First-principles data

Task: estimate the HSE06 hybrid DFT result for caesium heptafluoroxenate (CsXeF7) (P213).
Answer: theoretical min. direct gap 4.90 eV, theoretical band gap in the presence of spin-orbit coupling 4.33 eV and theoretical min. direct gap (incl. SOC) 4.33 eV

Q: What does r2SCAN meta-GGA give for Ag16 Ca6 N1 (Im-3m)?
A: The volume-normalized absorption cross section of a small nanosphere in water (400–700 nm) is 40 μm²/μm³ and the volume-normalized absorption cross section of a small nanosphere in water (700–1350 nm) is 3.9 μm²/μm³.

Q: What does r2SCAN meta-GGA give for In2 O8 Rh3 (C2/m)?
A: The theoretical band-gap energy is 0.00 eV.

Q: What does r2SCAN meta-GGA give for Ba3Rh2Sn4 (C2/m)?
A: The ρλ along the worst axis is 55.7 ×10⁻¹⁶ Ω m².

Task: estimate the r2SCAN meta-GGA result for hexagonal ZrO (P-62m).
Answer: number of electrons in occupied 4d states per Zr atom 2.6, mean energy of the filled zirconium 4d states measured from the Fermi level -3.65 eV, number of electrons in occupied 2p states per O atom 4.9 and mean energy of the filled oxygen 2p states measured from the Fermi level -7.08 eV

Task: estimate the r2SCAN meta-GGA result for Eu2 H6 Ni1 (I4/mmm).
Answer: bare plasma frequency ω_pl 2.94 eV, rms band velocity at the Fermi level 2.51 ×10⁵ m/s, bulk resistivity × electron mean free path 22.9 ×10⁻¹⁶ Ω m², min. plasma freq. 1.40 eV, largest principal plasma frequency 3.46 eV and resistivity × MFP along the best axis 17.9 ×10⁻¹⁶ Ω m²

Task: estimate the r²SCAN+U result for LiMn3CrO8 (R3m).
Answer: formation energy -2.02 eV per atom

Q: What does r²SCAN+U give for As1 Co1 H1 O5 Sr1 (P212121)?
A: The formation energy is -1.97 eV per atom.

Task: estimate the r2SCAN meta-GGA result for Rh1 Zr8 (I4/mmm).
Answer: average QTAIM atomic volume of Zr 21.1 Å^3 and average QTAIM atomic volume of Rh 25.4 Å^3

Task: estimate the r2SCAN meta-GGA result for Y2TiSi2 (P4/mbm).
Answer: B_0 92 GPa

Task: estimate the HSE06 hybrid DFT result for zinc succinate (ZnH4C4O4) (C2/c).
Answer: theoretical band-gap energy 6.90 eV

Task: estimate the r²SCAN+rVV10 result for Ag2 Fr2 Te4 Zr1 (C222).
Answer: energy spacing of the two uppermost valence bands 0.32 eV

Q: What does HSE06 hybrid DFT give for Cl9 Cs3 Mn2 Tl1 (P-3m1)?
A: The theoretical min. direct gap is 0.63 eV.

Task: estimate the r²SCAN+rVV10 result for Bi5 La2 Mg1 (Cmmm).
Answer: bare plasma frequency ω_pl 4.51 eV, rms band velocity at the Fermi level 6.84 ×10⁵ m/s, bulk resistivity × electron mean free path 17.9 ×10⁻¹⁶ Ω m², min. plasma freq. 3.90 eV, largest principal plasma frequency 4.99 eV and resistivity × MFP along the best axis 14.4 ×10⁻¹⁶ Ω m²

Q: What does r²SCAN+U give for O6 Sc1 V1 Y2 (R3)?
A: The electron density-of-states effective mass is 8.8 m₀, the effective density of states in the conduction band at 300 K is 6.6e+20 per cm³, the energy difference from the first conduction band to the next with the same spin is 0.95 eV, the hole effective mass m_h* is 30 m₀, the m_dh* is 22 m₀ and the effective DOS N_v (T = 300 K) is 2.5e+21 per cm³.

Q: What does r²SCAN+U+rVV10 give for Br6 Mg1 Ti1 Tl1 (Cc)?
A: The absolute local spin moment on Ti including SOC is 0.89 μB and the total spin magnetization with SOC is 1.00 μB per formula unit.

Q: What does r2SCAN meta-GGA give for Cu1 Ni9 Ti2 (P4/mmm)?
A: The mean Bader charge on titanium atoms is 1.45 e, the mean Bader charge on nickel atoms is -0.33 e and the mean Bader charge on copper atoms is 0.02 e.

Task: estimate the r2SCAN meta-GGA result for Ag5 Au6 Ge1 (Immm).
Answer: number of electrons in occupied 4p states per Ge atom 3.0 and mean energy of the filled germanium 4p states measured from the Fermi level -3.94 eV

Task: estimate the r²SCAN+U result for Cu3 Ge1 O4 (I-42m).
Answer: ρλ along the worst axis 202 ×10⁻¹⁶ Ω m² and spin polarisation of the current -100 %

Task: estimate the r2SCAN meta-GGA result for F6 Hg1 Li2 Zn1 (R3).
Answer: distance to the convex hull 30 meV atom⁻¹, cohesive energy (E_coh) 3.54 eV per atom, D_calc 5.89 g/cm3 and E_form (SOC) -2.494 eV per atom

Task: estimate the r²SCAN+rVV10 result for As2Te (P-3m1).
Answer: number of electrons in occupied 5p states per Te atom 4.0 and mean energy of the filled tellurium 5p states measured from the Fermi level -3.49 eV

Q: What does r2SCAN meta-GGA give for Ca1 Ir5 Sc4 (P4/mmm)?
A: The minimum Sc–Ir interatomic distance is 2.70 Å and the minimum Ca–Ir interatomic distance is 3.00 Å.

Task: estimate the r2SCAN meta-GGA result for Zr10CrSb4As (I422).
Answer: number of electrons in occupied 4d states per Zr atom 3.2, mean energy of the filled zirconium 4d states measured from the Fermi level -1.76 eV, number of electrons in occupied 3d states per Cr atom 4.9, mean energy of the filled chromium 3d states measured from the Fermi level -1.96 eV, number of electrons in occupied 5s states per Sb atom 1.5 and mean energy of the filled antimony 5s states measured from the Fermi level -10.27 eV

Task: estimate the r²SCAN+rVV10 result for Bi1 Br6 Pb1 Rb1 (P-31c).
Answer: effective mass of electrons in the (001) plane 0.58 m₀ and electron effective mass along c 1.6 m₀

Task: estimate the r2SCAN meta-GGA result for Co1 Mn3 Si1 (P213).
Answer: theoretical band-gap energy 0.00 eV

Q: What does HSE06 hybrid DFT give for Ag1 P1 S4 Zn1 (I-4)?
A: The theoretical min. direct gap is 3.68 eV and the theoretical band gap in the presence of spin-orbit coupling is 3.55 eV.
In experiments on Ag1 P1 S4 Zn1 (Pna21), the band gap is 2.76 eV (powder, optical gap). In experiments on Ag1 P1 S4 Zn1 (Pna21), the optical gap is 2.76 eV (at an unstated temperature).

Q: What does r²SCAN+rVV10 give for Cs(C2HO4)(C2H2O4)·2H2O (P-1)?
A: The elastic modulus c45 is 0.2 GPa, the elastic modulus c46 is -0.4 GPa and the elastic modulus c56 is 0.5 GPa.

Task: estimate the r2SCAN meta-GGA result for Sc1 Y1 Zn1 (P63/mmc).
Answer: wavelength of the reflectance dip 570 nm and R at the reflectance dip 35 %

Task: estimate the r2SCAN meta-GGA result for YMg9Cu3 (C2/m).
Answer: volume 19.6 A^3/atom

Task: estimate the r2SCAN meta-GGA result for SrPtGa2 (Cmcm).
Answer: volume 21.7 A^3/atom

Q: What does r2SCAN meta-GGA give for Cr4 Mo1 W5 (P4/mmm)?
A: The formation energy is 0.14 eV per atom.

Q: What does r2SCAN meta-GGA give for Sc6PtAs2 (P-62m)?
A: The logarithmic volume derivative of the magnetic moment is 0.28 and the incompressibility K is 90.5 GPa.